DFT results

Ag2 Al3 Cu1 W2 (space group #99), neutral Cu-on-Ag antisite (CuAg), 32-site supercell by rMS-RPBEl → DOS within ~0.4 eV of EF 0.594 states/eV per atom
Ti6InBi (space group Amm2), neutral Ti vacancy (site 2 of 4), 32-atom cell by HSE → DOS within ~0.4 eV of EF 0.817 states/eV per atom
Co1 Fe3 Pt4 (space group #123), (110) surface plane, 3.8 Å thick layer by GGA-PBEsol → DOS within ~0.2 eV of EF 1.052 states/eV per atom, spin polarization near the Fermi level -57.46 %, largest atomic spin magnetic moment 3.108 μ_B
cotunnite (PbCl2) (space group #62), Pb-site Ga (GaPb), 1 of 8 replaced by DD-r²SCANH (remark: doubtful) → theoretical largest spacing between adjacent energy levels near the Fermi level 2.671 eV; vs experiment: PbCl2 (Pnma): band gap 4.86 eV (probably a direct gap, at an unstated temperature, from optical spectra, on microcrystals embedded in NaCl)
Al1 Ni3 Pd3 Pt1 (space group #15) by r²SCAN → spin polarization near the Fermi level -54.78 %, largest atomic spin magnetic moment 0.792 μ_B, mixing energy relative to Pt4Pd3Al and Ni4Pd3Al in the I4/mmm structure -15.29 meV atom⁻¹
Co1 Fe2 Ni1 (space group #160), (11-20) surface plane, 3.7 Å thick layer by r²SCAN+rVV10 (remark: doubtful: it includes the strain energy of another functional's geometry) → surface energy σ 2.64 J m⁻²
Ga3AlAsSb3 (space group P1), Ge substituting for Sb (site 2 of 3), 1 in 12 by r²SCAN → energy of substitution 0.79 eV
MgAuZn2 (space group I-4m2) by r²SCAN → V/N 15.9 Å^3/atom
Sr2 Zn3 (space group #64), (110) surface plane, 9.9 Å thick layer by r²SCAN → average nearest-neighbor distance 2.798 Å, slab thickness between the outermost nuclei 9.320 Å, minimum nearest-neighbour distance 2.515 Å
Ag2 Au3 In1 (space group #187), (11-20) surface plane, 8.9 Å thick layer by GGA-PBEsol → surface energy σ 0.87 J m⁻²
Ge1 Na1 P1 (space group #186), (11-20) surface plane, 10.9 Å thick layer by HISS (remark: doubtful: it includes the strain energy of another functional's geometry) → surface energy σ 0.80 J m⁻²
Au1 Bi1 Mg2 Pd4 (space group #166) by AM05 → DOS within ~0.2 eV of EF 0.387 states/eV per atom
Br6 Cs2 Na1 Ti1 (space group #225) by PET-OMat-S (machine-learned potential) → V/N 34.7 Å^3/atom
La2YLuO6 (space group P21/c), S substituting for O (site 2 of 3), 4.17% S by GGA-PBEsol → theoretical largest spacing between adjacent energy levels near the Fermi level 3.866 eV, theoretical HOMO-LUMO gap 3.866 eV
Al1 C2 Ga1 Nb6 (space group #38) by WC → DOS within ~0.4 eV of EF 0.460 states/eV per atom
F6 Ta1 Tl1 (space group #148), neutral interstitial H (H_i), 32-site supercell by N12 → total spin moment per cell 0.998 μ_B, largest atomic spin magnetic moment 0.361 μ_B
Cl3 Cr1 F3 La1 (space group #42) by HSE (remark: doubtful) → directionally averaged hole effective mass (harmonic mean) 1.442 m₀
Be1 Cd1 Ge2 P4 (space group #82), Cd-site Ag (AgCd), 1 of 5 replaced by r²SCAN → lattice parameter a 5.423 Å, c 10.74 Å, average distance from the dopant site to its 4 nearest neighbors 2.427 Å, volumetric strain based on volume per atom -0.675 %
I1 O1 Pu1 (space group #129), atomically thin sheet, layer count 2 by HSE12s → net magnetic moment μ 1.67 μB/atom
C1 In1 Yb3 (space group #221), In-site Mg (MgIn), 1 of 8 replaced by GGA-PBEsol → energy of substitution 1.05 eV
SiGeN4 (space group P21/c) by GGA-PBEsol → V/N 7.9 Å^3/atom
Al4 W1 (space group #1), Al-site Fe (FeAl) (site 5 of 7), 1 of 24 replaced by r²SCAN → DOS within ~0.4 eV of EF 0.315 states/eV per atom, spin polarization near the Fermi level 1.92 %, total spin moment per cell 3.169 μ_B, largest atomic spin magnetic moment 2.857 μ_B
Ge3 Sc1 (space group #63), neutral Sc vacancy (VSc), 32-atom supercell, Ge-rich conditions by PET-OMat-S (machine-learned potential) → energy of formation 1.46 eV
Al2 Cs2 P2 S1 (space group #12), (010) surface plane, 7.9 Å thick layer by HSE → E_vac − E_VBM 4.31 eV